Simulation summary

Within MS0, monoclinic ordered LiInS$_{1.5}$Se$_{0.5}$ in No. 5 is found to have a hole mass (harmonic mean over directions) of 0.660 m_e.
Nb2BAs in P63/mmc was studied in HISS, where its density of states within about 0.2 eV of the Fermi level equals 0.228 states/eV per atom, its shear modulus (Hill average) equals 147.5 GPa, its Young's modulus (Hill average) equals 361.8 GPa, its elastic constant C11 equals 355.0 GPa, its elastic constant C12 equals 130.9 GPa and its elastic constant C13 equals 151.7 GPa.
tetragonal PbSe$_2$ in No. 140 was studied in r2SCAN meta-GGA, where its volume equals 27.3 Å³/atom.
rhombohedral TaBTe in No. 166 was studied in rVV10, where its volume equals 17.4 Å³/atom.
Within r2SCAN meta-GGA, Sc3RuGa2Al3 in P-62m is found to have a resistivity from phonons at 300 K (in the basal plane) of 27.77 μΩ cm, a resistivity from phonons at 300 K (along c) of 21.97 μΩ cm, an electron-phonon coupling constant λ of 0.269 and an electrons' mean free path at 300 K of 7.942 nm.
Within r2SCAN meta-GGA, Heusler TiCu$_2$Al (-1.6% equibiaxial strain in (001)) is found to have a volume of 13.2 Å³/atom. When unstrained TiCu2Al (Fm-3m) is measured, the volume is 13.66 Å³/atom (diffraction).
GaAlSb2S6 in R3m was studied in r²SCAN+D3(BJ), where its calculated smallest direct gap equals 1.121 eV.
rhombohedral Cs$_2$Rb$_2$BeAsP in No. 160 (+0.75% equibiaxial strain in (0001)) was studied in DD-r²SCANH, where its calculated smallest direct gap equals 2.311 eV.
Within SCAN0, monoclinic Ga$_2$Ge$_2$O$_7$ in No. 12 (cell parameters taken from Sc$_2$Ge$_2$O$_7$) is found to have a calculated band gap of 4.53 eV.
Within HSE06+D3(BJ), orthorhombic ZnBiBr in No. 63 (cell parameters taken from ZnBiI) (remark: without LO-TO splitting) is found to have a highest zone-center phonon of 196 cm-1.
Within r2SCAN meta-GGA, Pb3CdS2Se2 in R3m (-1.5% uniaxial strain along [11-20]) is found to have an energy relative to the unstrained cell of 1.026 meV/atom and a uniaxial stress, positive in tension of -0.842 GPa.
rhombohedral ZrSn$_3$S$_5$Se$_3$ in No. 160 was studied in HSE12s, where its calculated band gap equals 1.08 eV.
Au in Fm-3m (+1.5% uniaxial strain along [001]) was studied in DFT (PBEsol) (remark: doubtful: the k-mesh, or the interpolation on it, may be too coarse), where its resistivity from phonons at 300 K (in the basal plane) equals 2.402 μΩ cm, its resistivity from phonons at 300 K (along c) equals 2.431 μΩ cm, its electron-phonon coupling constant λ equals 0.169 and its electrons' mean free path at 300 K equals 36.12 nm. Measurements on unstrained Au (Fm-3m) find a resistivity of 2.4 μΩ cm (bulk value) and an electron–phonon coupling constant of 0.13 (femtosecond pump-probe reflectivity). Measurements on unstrained Au (fcc, Fm-3m) find a resistivity of 2.2 μΩ cm (293 K).
Within r²SCAN+D3(BJ)-ATM, tetragonal Li$_2$HgBr$_4$ in No. 111 is found to have a static dielectric constant of 7.4.
Within r²SCAN+D3(BJ)-ATM, tetragonal NaBaTeF in No. 129 is found to have a formation energy of -2.54 eV/atom.
Within MACE-MPA-0 (machine-learned potential), tetragonal LaPdMnGe$_2$ in No. 119 is found to have a lowest optical phonon at the zone centre (negative if imaginary) of 74.19 cm⁻¹.
Within DFT-LDA, monoclinic ordered Al$_{1.75}$In$_{0.25}$O$_3$ in No. 6 is found to have an electron effective mass of 0.41 m_e.
Within TM, cubic NaTaF$_6$ in No. 225 (remark: doubtful) is found to have an electron effective mass of 6.80 m_e.
BaMgPd2Ag2 in P-3m1 was studied in HSE06 hybrid DFT, where its lowest optical phonon at the zone centre (negative if imaginary) equals 27.28 cm⁻¹.
Within SevenNet-0+D3(BJ) (machine-learned potential), tetragonal CsNa$_2$SbO$_4$ in No. 121 is found to have a formation energy of -1.68 eV/atom.
Within r2SCAN meta-GGA, cubic LiYAuGa in No. 216 is found to have a calculated band gap of 0.38 eV.
Within r2SCAN meta-GGA, triclinic Hf$_2$NbV$_5$S$_{12}$ in No. 1 (remark: doubtful) is found to have a hole mass (harmonic mean over directions) of 7.057 m_e.
trigonal HfMoS$_3$Te in No. 156 (at a pressure of 3 GPa) was studied in rVV10 (remark: without LO-TO splitting), where its highest zone-center phonon equals 418 cm-1.
Within PET-OMat-S (machine-learned potential), orthorhombic ScGaAlN$_3$ in No. 44 (+0.75% [010] uniaxial strain) is found to have a volume of 10.0 Å³/atom.